{"formula": "ordered Cd0.25Zn0.75O", "sg": "Amm2, No. 38", "case": "with the lattice vectors of MgZn3O4", "xc": "HSE06", "computed band gap [eV]": 1.99, "experiment": "Cd0.25Zn0.75O (alloy, P63mc): band gap = 2.46 eV (film, near-band-edge luminescence)"}
{"formula": "RbI2", "sg": "C2/m, No. 12", "xc": "r²SCAN", "remark": "without LO-TO splitting", "top optical phonon [cm⁻¹]": 159}
{"formula": "PbZnBeSiAs4", "sg": "I-4, No. 82", "xc": "PBEsol", "volume [Å³ per atom]": 22.2}
{"formula": "LaLuSi2O7", "sg": "C2", "case": "on the lattice of YLuSi2O7", "xc": "HSE06", "computed smallest direct gap [eV]": 6.759}
{"formula": "SnMgSe2", "sg": "R-3m, No. 166", "case": "pressure: 2 GPa", "xc": "r²SCAN", "volume [Å³ per atom]": 23.3}
{"formula": "AgGeP2", "sg": "I-42d, No. 122", "xc": "MACE-MPA-0 (machine-learned potential)", "lowest optical phonon at the zone centre (negative if imaginary) [cm⁻¹]": 65.24}
{"formula": "Au2Ti", "sg": "I4/mmm, No. 139", "case": "uniaxial [100] strain of +0.8%", "xc": "PBEsol", "remark": "without LO-TO splitting", "top optical phonon [cm⁻¹]": 228}
{"formula": "ordered La3CuSi0.5Ge0.5Se7", "sg": "P3, No. 143", "case": "uniaxial [1-100] strain of -2.4%", "xc": "LDA", "computed band gap [eV]": 1.33}
{"formula": "MoNb3W4", "sg": "Cm, No. 8", "case": "-0.75% equibiaxial strain in (001)", "xc": "HSE06", "density of states within about 0.2 eV of the Fermi level [states/eV per atom]": 0.424, "energy relative to the unstrained cell [meV/atom]": 1.816, "mean in-plane stress, positive in tension [GPa]": -2.570}
{"formula": "Sr3PbSe4", "sg": "P4/mmm", "case": "-1% biaxial strain in the (001) plane", "xc": "r²SCAN", "lattice constant a [Å]": 4.373, "lattice constant c [Å]": 12.56, "density [g/cm³]": 5.433, "mean distance to the nearest neighbour [Å]": 3.093, "shortest distance from Sr to its first shell of neighbours [Å]": 3.093, "longest distance from Sr to its first shell of neighbours [Å]": 3.167}
{"formula": "Ti2Ru3Al", "sg": "P4/mmm", "xc": "rev-vdW-DF2", "density of states within about 0.2 eV of the Fermi level [states/eV per atom]": 0.424}
{"formula": "Co4AgNb", "sg": "F-43m, No. 216", "case": "with the lattice vectors of NbAgCu4", "xc": "r²SCAN", "net moment [μB per atom]": 0.99}
{"formula": "Hf3S2Se3Te", "sg": "P3m1", "case": "-1.6% biaxial strain in the (0001) plane", "xc": "HSE06+D3(BJ)", "density of states within about 0.2 eV of the Fermi level [states/eV per atom]": 0.141, "energy relative to the unstrained cell [meV/atom]": 5.856, "mean in-plane stress, positive in tension [GPa]": -2.296}
{"formula": "CuRu2W", "sg": "Cmcm, No. 63", "xc": "r²SCAN+SOC", "computed band gap [eV]": 0.00}
{"formula": "LiBeZrAu", "sg": "F-43m", "xc": "PBEsol", "volume [Å³ per atom]": 15.0}
{"formula": "AgScBa2O4", "sg": "P4/mmm, No. 123", "xc": "r²SCAN+D3(BJ)-ATM", "static permittivity": 17.9}
{"formula": "chalcopyrite cadmium germanium diarsenide", "case": "pressure: 2 GPa", "xc": "GW (G0W0@HSE06)", "computed smallest direct gap [eV]": 0.847, "experiment": "CdGeAs2 (I-42d) at ambient pressure: band gap = 0.57 eV"}
{"formula": "Ga3In2BAs6", "sg": "Pmm2, No. 25", "xc": "PET-OMat-S (machine-learned potential)", "energy of formation [eV per atom]": -0.11}
{"formula": "AlScY2O6", "sg": "R-3, No. 148", "xc": "r²SCAN", "computed smallest direct gap [eV]": 5.029}
{"formula": "Al2CaC2", "sg": "P-3m1, No. 164", "xc": "PBE0", "computed band gap [eV]": 2.27}
{"formula": "HfIn4O8", "sg": "C2/m, No. 12", "xc": "r²SCAN+D3(BJ)", "remark": "doubtful", "hole mass (harmonic mean over directions) [m_e]": 4.896}
{"formula": "La2ZnCu", "sg": "Amm2", "xc": "PBEsol", "Poisson's ratio (Hill average)": 0.389, "longitudinal speed of sound in a polycrystal [km/s]": 2.837, "transverse speed of sound in a polycrystal [km/s]": 1.210, "elastic Debye temperature [K]": 140.6}
{"formula": "ordered Sc0.5In0.5N", "sg": "I41/amd, No. 141", "case": "+1.5% biaxial strain parallel to (001), zero out-of-plane strain", "xc": "HSE06", "computed smallest direct gap [eV]": 2.630}
{"formula": "Ca2AuBi", "sg": "Fm-3m", "case": "-0.75% biaxial strain in the (001) plane", "xc": "r²SCANh", "energy relative to the unstrained cell [meV/atom]": 1.094, "mean in-plane stress, positive in tension [GPa]": -0.866}